- rock-salt ScN (Fm-3m), (001) surface, 13.6 Å film: PBEsol (remark: doubtful: it includes the strain energy of another functional's geometry) surface energy 1.37 J/m2
- InGaAlAs3 (Pm), Zn substituting for Al (site 1 of 2), 1 in 4: LDA (remark: doubtful: it includes the strain energy of another functional's geometry) substitution energy 1.08 eV
- ordered InP0.25Sb0.5As0.25 (Pm): PET-OMat-S (machine-learned potential) shear modulus (Hill average) 23.27 GPa, Young's modulus (Hill average) 59.28 GPa, highest zone-centre vibration of the computed cell 279.1 cm⁻¹, energy of mixing from In4PSb3 and In4PAs3 in the Pmm2 structure 3.672 meV/atom, Poisson's ratio (Hill average) 0.274, Vickers hardness (empirical estimate) 3.513 GPa
- Cs2TaCl6 (Fm-3m), (111) surface plane, 18.4 Å thick film: PBE mean distance to the nearest neighbour 2.711 Å, distance between the film's outermost nuclei 15.12 Å, shortest distance between two atoms 2.416 Å
- Ag4Al (R-3m), silver-site indium (next to 9 Ag and 3 Al), with 25% indium: r²SCAN density of states within about 0.4 eV of the Fermi level 0.283 states/eV per atom
- Ga2AlPAs2 (P3m1), (11-20) surface plane, 4.0 Å thick film: PBE surface energy 0.51 J/m2
- TaSiC2 (P3m1), (11-20) surface plane, 6.4 Å thick film: MACE-MPA-0 (machine-learned potential) surface energy 1.69 J/m2
- WMo3Se8 (P-6m2), Sn substituting for Mo (site 1 of 2), 1 in 9: PBE0 (remark: doubtful: the moment doesn't fit the electron count, so bands are partly filled on this k-mesh) computed gap between filled and empty levels 0.000 eV, net spin moment of the cell 0.500 μB, largest spin moment on one atom 0.250 μB
- ZrSnS2Se2 (Pm), nanosheet, 2-layer: PBE+D3(BJ) cleavage energy 0.37 J/m2
- rock-salt SrTe (Fm-3m), tellurium-site iodine, 1 out of 16: B3LYP computed gap between filled and empty levels 0.000 eV, net spin moment of the cell 1 μB, largest spin moment on one atom 0.014 μB
- ordered LiGa0.5Al0.5O2 (C2/m), (010) surface plane, 7.2 Å thick film: LDA electron affinity 3.66 eV
- alpha-Ga2O3 (R-3c), (0001) surface plane, 4.5 Å thick film: LDA ionization energy 6.57 eV
- ordered Ge0.5Sn0.25Si0.25O2 (P1): PBE volume 18.6 Å³/atom
- AgCuAl2 (R3m): MACE-MPA-0 (machine-learned potential) (remark: without LO-TO splitting) highest zone-center phonon frequency 285 cm-1
- ordered LiCl0.75Br0.25 (C2/m): PET-OMat-S (machine-learned potential) lowest optical phonon at the zone centre (negative if imaginary) 84.64 cm⁻¹
- Zr3InCN3 (P4/mmm): WC (remark: doubtful) density of states within about 0.4 eV of the Fermi level 0.218 states/eV per atom
- matlockite-type BaFI, neutral interstitial iodine, 24-site supercell: PBE computed widest gap near the Fermi level 0.921 eV, computed gap between filled and empty levels 0.000 eV
- AlNbO4 (Pbcn), oxygen-site chlorine (next to 1 Al and 2 Nb), 1 out of 32: PBE computed widest gap near the Fermi level 2.728 eV, computed gap between filled and empty levels 0.000 eV
- PtPdSi2 (P2_1/m), silicon-site indium (site 1 of 2), -3% biaxial strain in the (010) plane (indexed on the ordered cell), 1 in 16: PET-OMAD-S (machine-learned potential) substitution energy 0.66 eV
- AgCuO (P4_322), (100) surface plane, 13.2 Å thick film: optB88-vdW work function 5.53 eV
- LuScSbBi (R3m), (11-20) surface plane, 8.6 Å thick film: PBE density of states within about 0.2 eV of the Fermi level 0.297 states/eV per atom
- MgO, (110)-cut slab, roughly 12 angstroms thick: TPSS electron affinity 2.24 eV
- Te2Se (C2): PBEsol+D3(BJ) (remark: doubtful: it relaxed to a cell whose proportions differ from the given one's by over 8%) volume 27.0 Å³/atom
- V3Cr (Fm-3m), Ta substituting for V (next to 4 Cr and 4 V), 1 in 24: r²SCAN density of states within about 0.4 eV of the Fermi level 1.335 states/eV per atom
- HfMoS4 (P-6m2): PBE+D3(BJ) lattice constant a 3.324 Å, lattice constant c 12.03 Å
- Al7P6As (Cm), neutral vacancy on the aluminum sublattice (site 3 of 7), 42-atom host supercell, chemical potentials taken from the elemental phases: PBEsol (remark: doubtful) formation energy 5.09 eV
- ordered Ga0.75Al0.25P0.25As0.75 (Cm), (010) surface plane, 6.0 Å thick film: r²SCAN electron affinity 4.86 eV
- AgI (I-4m2), neutral vacancy on the silver sublattice, 32-atom supercell at +3% (001) epitaxial strain: PBE mean outward shift of the defect site's first shell of neighbours -0.016 Å, largest shift of a host atom 0.082 Å
- cubic BaTiO3 (Pm-3m): PET-MAD-S 1.6 (machine-learned potential) volume 12.7 Å³/atom; vs experimental value: volume = 12.87 Å³/atom (diffraction)
- HfZr (P-6m2), (11-20) surface, 4.8 Å film: PBEsol density of states within about 0.2 eV of the Fermi level 1.270 states/eV per atom
- PtSn4 (Ccce), (001) surface plane, 9.6 Å thick film: PW91 (remark: doubtful: it includes the strain energy of another functional's geometry) surface energy 0.58 J/m2
- PdSe2 (Pa-3): PBE lattice constant a 6.270 Å, density 7.125 g/cm³, mean distance to the nearest neighbour 2.498 Å, shortest distance between two atoms 2.434 Å; vs experimental value: PdSe2 (distorted pyrite-type orthorhombic, Pbca): density = 6.77 g/cm³